First-principles data

With rev-vdW-DF2, we obtain for MgZnCl4 [#115] (uniaxial strain ∥ [110]: +2%) a me* of 0.44 mₑ.
Calculations on CuZnAs [#216] (+2% (001) biaxial strain, out-of-plane dimension fixed) with PBEsol yield a theoretical bandgap energy of 0.00 eV.
Calculations on ZrCu [#221] (+1.5% (001) biaxial strain, out-of-plane dimension fixed) with LDA yield an electronic DOS in a window of about ±0.2 eV centered on the Fermi energy of 1.325 states/eV per atom, a Fermi-surface average of vF of 3.113 10⁵ m/s, an elastic strain energy of 6.269 meV/atom and an avg. in-plane stress (+ = tension) of 3.975 GPa.
With optB88-vdW, we obtain for CuInSe2 [#115] (uniaxial strain ∥ [001]: +3%) a softest optical mode frequency at q = 0 (negative if unstable) of 48.60 cm-1.
With PBEsol, we obtain for Co2RuSi [#225] (remark: doubtful: the cell is unstable against strain in DFT) a second-order elastic constant C11 of 171.2 GPa, a second-order elastic constant C12 of 273.9 GPa and a second-order elastic constant C44 of 58.53 GPa.
With HSE06@PBE, we obtain for CsP4F13 [#82] (uniaxial ε_[001] = -2.25%, ε⊥ = 0) a theoretical lowest direct bandgap of 6.386 eV.
With PBE+D3(BJ), we obtain for AgBiSbI [#160] (remark: without LO-TO splitting) a maximum zone-center phonon frequency (no LO-TO splitting) of 151 cm-1.
With mBJ, we obtain for B3N2P [Cm] a mh* (harmonic average over directions) of 0.553 mₑ.
With PBEsol, we obtain for tetrataenite (FeNi) an electronic DOS in a window of about ±0.2 eV centered on the Fermi energy of 0.612 states/eV per atom, a Fermi-surface average of vF of 4.765 10⁵ m/s, a spin polarisation near the Fermi level of -38.58 %, a largest on-site spin moment of 2.591 Bohr magnetons and an energy relative to the CuPt-type phase of -69.13 meV/atom. In experiments on FeNi (alloy, Fm-3m), the ordered moment is 2.6 μB (for Fe, neutron diffuse scattering).
Calculations on HgCo5O6 [#156] (under 8 GPa) with vdW-DF-C09 yield a net magnetization of 0.95 μ_B/atom.
With PET-OMat-S (machine-learned potential), we obtain for CaAu2Cd [#225] a V/N of 21.8 Å³/atom.
With r²SCAN, we obtain for La5In3 [#193] a V/N of 35.0 Å³/atom.
With BLYP, we obtain for FePtNi [Imm2] a V/N of 13.6 Å³/atom.
Calculations on Ba4SrV5O14 [#164] with r²SCAN yield a largest on-site spin moment of 2.240 Bohr magnetons.
With revPBE, we obtain for FePI [Pmn21] (-1% uniaxial strain along [010]) a softest optical mode frequency at q = 0 (negative if unstable) of 99.57 cm-1.
With MACE-MPA-0 (machine-learned potential), we obtain for CsKPb2I6 [#123] (remark: without LO-TO splitting) a maximum zone-center phonon frequency (no LO-TO splitting) of 128 cm-1.
Calculations on Sc2Ge2Te5 [P-3m1] (+1.5% biaxial strain in the (0001) plane, other dimensions held) with rev-vdW-DF2 yield an elastic strain energy of 3.559 meV/atom and an avg. in-plane stress (+ = tension) of 1.346 GPa.
Calculations on CuBiS2 [R3m] with PBE yield a V/N of 24.1 Å³/atom. Experiment gives CuBiS2 (Pnma) a volume of 21.81 Å³/atom (diffraction).
With PBE, we obtain for CoCuAl2 [P4/mmm] a formation energy per atom of -0.41 eV per atom.
With PET-OMat-S (machine-learned potential), we obtain for Ta3VO10 [#6] (under 3 GPa) a V/N of 13.4 Å³/atom.
With PBEsol, we obtain for Pt4GeSi3 [#31] a lattice parameter a of 7.264 Å, a lattice parameter b of 5.955 Å, a c-axis lattice parameter of 5.630 Å, a ρ of 12.78 g/cm³, a mean nearest-neighbour distance of 2.424 Å and a minimum first-shell distance around Ge of 2.493 Å.
Calculations on Li2CuS2 [I-4] with vdW-DF2 yield a relative energy taking the P-4m2 atomic ordering with 67% unlike-species pairs as zero of 40.03 meV/atom.
With LDA, we obtain for CdZnSSe [Amm2] a V/N of 19.7 Å³/atom.
With SevenNet-l3i5 (machine-learned potential), we obtain for Ag2TaNbO6 [R-3] a softest optical mode frequency at q = 0 (negative if unstable) of -126.6 cm-1.